DFT results

[r²SCAN] Li₂GeWO₆ (R3, No. 146): hole mass (in the ab plane) = 2.7 m_e, hole mass (along c) = 7.9 m_e
[r²SCAN] Ca₂Ni₇P₄ (Pmn2₁, No. 31): mean Bader charge (Ca) = 1.37 e, mean Bader charge (Ni) = 0.01 e, mean Bader charge (P) = -0.70 e
[r²SCAN] ZrIr7 (Fm-3m): unscreened plasma energy of free electrons = 7.45 eV, lowest plasmon = 13.65 eV, plasmonic quality −ε1/ε2 at 633 nm = 0.42, sunlight absorbed by an opaque piece = 27 %, daylight through a 10 nm film = 14 %, mean interband ε2 from 800 to 2500 nm = 59
[r²SCAN] Ni3VSe3S (R3m): log moment slope with log volume = 0.84, hydrostatic bulk modulus = 45.5 GPa
[r2SCAN+rVV10 shifted to the HSE06 gap] C14H10Ag2N2O9 (C2/c): refractive index at long wavelengths = 1.86, electronic permittivity = 3.46, refractive index at 589 nm = 1.92, birefringence at long wavelengths = 0.320, birefringence at 589 nm = 0.345, Abbe number = 18
[r2SCAN+rVV10] C₇H₆CuIN₄ (C2, No. 5): bulk over shear modulus = 2.40, longitudinal sound speed = 3.28 km/s, transverse sound speed = 1.70 km/s, mean sound speed = 1.90 km/s, Debye temperature = 248 K, minimum lattice thermal conductivity = 0.71 W/(m K)
[r²SCAN] Y₇Co₂Se₂ (Imm2, No. 44): nearest neighbours (Y–Co) = 2.83 Å, nearest neighbours (Y–Se) = 2.98 Å
[r2SCAN+U] ZnNi₉O₁₀ (P1̄, No. 2): distance to the next valence band of its spin = 0.08 eV
[HSE06] Y3InO6 (R-3): computed band gap = 5.2 eV; vs observed: Y1.5In0.5O3 (alloy, Ia-3): band gap 4.7 eV (film, UV-vis transmission)
[r²SCAN] LuCu4Al (Cmmm): absorption of a small sphere in water (400 to 700 nm) = 31 μm²/μm³, absorption of a small sphere in water (700 to 1350 nm) = 2.9 μm²/μm³
[r²SCAN] Pt₈Zn₂As (P4/mmm, No. 123): mean Bader charge (Pt) = -0.26 e, mean Bader charge (Zn) = 0.83 e, mean Bader charge (As) = 0.41 e
[r2SCAN+rVV10 shifted to the HSE06 gap] Sr₂Ag₂US₆ (C2/m, No. 12): refractive index at long wavelengths = 2.48, electronic permittivity = 6.17, refractive index at 589 nm = 3.11, birefringence at long wavelengths = 0.256, birefringence at 589 nm = 0.772, onset of direct absorption at 1 per μm = 1.74 eV
[r²SCAN] Fe₂NiIr₆ (P4₂/mnm, No. 136): electrons per atom (filled shells, Fe 3d) = 6.5, band centre from the Fermi level (filled shells, Fe 3d) = -3.56 eV, electrons per atom (filled shells, Ni 3d) = 8.7, band centre from the Fermi level (filled shells, Ni 3d) = -2.32 eV, electrons per atom (filled shells, Ir 5d) = 7.9, band centre from the Fermi level (filled shells, Ir 5d) = -3.71 eV
[r²SCAN] ZrTi₂Ni₂Pd₂As₄ (Pm, No. 6): plasma frequency = 1.05 eV, rms Fermi velocity = 2.03 ×10⁵ m/s, resistivity times mean free path = 95.6 ×10⁻¹⁶ Ω m², lowest plasma frequency = 0.86 eV, highest plasma frequency = 1.23 eV, resistivity times mean free path along best axis = 73.3 ×10⁻¹⁶ Ω m²
[r²SCAN] La₂Ru₂Al₃ (C2/m, No. 12): mean Bader charge (La) = 1.28 e, mean Bader charge (Ru) = -2.81 e, mean Bader charge (Al) = 1.02 e
[r²SCAN] Rb₂PbGeO₄ (Pmmn, No. 59): nearest neighbours (Ge–O) = 1.75 Å, nearest neighbours (Pb–O) = 2.18 Å, nearest neighbours (Rb–O) = 2.89 Å
[r2SCAN+U] Na₂NiFeF₇ weberite: elastic constant (C44) = 43.7 GPa, elastic constant (C55) = 29.6 GPa, elastic constant (C66) = 39.5 GPa
[r²SCAN] Ca₃Pd₃Ga₂ (Cmcm, No. 63): permittivity at 633 nm (ε1) = -9.9, permittivity at 633 nm (ε2) = 12
[r2SCAN+rVV10] rubidium cadmium trichloride (RbCdCl₃) (Pnma, No. 62): elastic constant (C44) = 14.1 GPa, elastic constant (C55) = 11.3 GPa, elastic constant (C66) = 18.8 GPa
[r2SCAN+U+rVV10] TlMoBr₅ (P1̄, No. 2): electron mass (at 2° from b) = 0.37 m_e, electron mass (at 19° from [10−1]) = 2.3 m_e, electron mass (at 13° from [1−11]) = 4.3 m_e
[r²SCAN] Mg2InGa5 (Pbam): nearest neighbours (Mg–Ga) = 2.87 Å, nearest neighbours (Ga–Ga) = 2.90 Å, nearest neighbours (In–Ga) = 3.01 Å
[r2SCAN+U] Sr2BiFeO5 (Cmc21): density = 6.12 g/cm³
[r2SCAN+rVV10] C₁₁H₁₂F₂N₄O₃ (P2₁, No. 4): mean Bader charge (C) = 0.67 e, mean Bader charge (H) = 0.23 e, mean Bader charge (O) = -1.17 e, mean Bader charge (N) = -1.32 e, mean Bader charge (F) = -0.68 e
[r2SCAN+U] BaNp₆F₂₅ (R3̄m, No. 166): magnetisation = 0.47 T, spin polarisation at Fermi level = 100 %